- InGa3O6 [Cm], -3% uniaxial strain along [100], other dimensions held: HSE06@PBE theoretical band gap 3.47 eV [experiment: In0.5Ga1.5O3 (alloy, monoclinic beta-Ga2O3 type (dominant), C2/m): band gap 4.55 eV (film)]
- AgCd2AlTe4 [Pmm2]: DFT-PBEsol theoretical band gap 0.00 eV
- GeSSe [Cc]: DFT (LDA) theoretical band gap 1.44 eV
- ordered AlSb0.75As0.25 [Amm2], -0.8% (001) biaxial strain: hybrid DFT (HSE06) theoretical band gap 1.03 eV
- Mg6O5S [P2/m]: DFT (LDA) theoretical band gap 1.76 eV
- Ge3Si13 [Cm], +2% uniaxial strain along [100]: AM05 theoretical band gap 0.40 eV
- zinc blende ZnSe, -1.5% (001) biaxial strain: GW (G0W0 from PBE) theoretical band gap 2.40 eV [experiment: unstrained ZnSe (F-43m): band gap 2.67 eV (300 K, direct)]
- ordered CeCl1.5Br1.5 [Pm], under uniaxial strain of -1.2% in the [010] direction: DFT-PBE theoretical band gap 0.00 eV
- ZnAl2O4 spinel [Fd-3m]: r2SCAN+D3(BJ) theoretical band gap 4.84 eV
- ZnO [F-43m], -0.8% uniaxial strain along [111]: DFT-PBE theoretical band gap 0.65 eV [experiment: unstrained ZnO (zinc blende, F-43m): band gap 3.27 eV]
- ordered SrHf0.5Zr0.5O3 [I4/m], -1% (110) biaxial strain: DFT-PBE theoretical band gap 3.91 eV
- ellisite (Tl3AsS3): rSCAN theoretical band gap 1.32 eV
- ordered In0.5Ga0.25Al0.25N [Pm]: HSE06@PBE theoretical band gap 1.73 eV
- ordered Sc0.25Ga0.25Al0.5N [P-42m], under 5 GPa pressure: hybrid DFT (HSE06) theoretical band gap 4.40 eV
- In2AlN3 [P-3m1]: DFT (LDA) theoretical band gap 1.38 eV
- ordered YRe2Si0.5Ge0.5C [Amm2], under 12 GPa pressure: DFT-PBEsol theoretical band gap 0.00 eV
- ordered CdSn0.5Si0.5O3 [R3], in the Mg2SnSiO6 lattice: AM05 theoretical band gap 2.59 eV
- PbGeSeS3 [P1], on the lattice of SnGeSeS3: HSE06@PBE theoretical band gap 1.43 eV
- BeY3PS4 [P-43m]: GW (G0W0 from PBE) theoretical band gap 2.66 eV
- Zn3As2S2Cl8 [C2/m]: HSE06@PBE theoretical band gap 3.54 eV
- Ge3C [Cm]: HSE03 theoretical band gap 0.00 eV
- α-Li3N, +2% biaxial strain parallel to (0001), zero out-of-plane strain: GW (G0W0 from PBE) theoretical band gap 1.67 eV [experiment: unstrained Li3N (P6/mmm): band gap 2.2 eV (300 K)]
- hexagonal BN, -3% strain along [11-20], no Poisson relaxation: GFN1-xTB (tight binding) theoretical band gap 3.47 eV [experiment: unstrained BN (hexagonal, P63/mmc): band gap 6.4 eV (approximate)]
- HfO2 [P4_2/nmc], sheared by +3% between the [100] and [001] axes: DFT-PBEsol theoretical band gap 4.61 eV [experiment: unstrained HfO2 (amorphous): band gap 5.7 eV (electron energy loss spectroscopy)]